Calculated properties

Crystal	Symmetry	lab value	Functional	Volume [Å^3/atom]
NbIrSi	#216	NbIrSi (Pnma): volume 14.76 Å³/atom (diffraction)	r²SCAN	17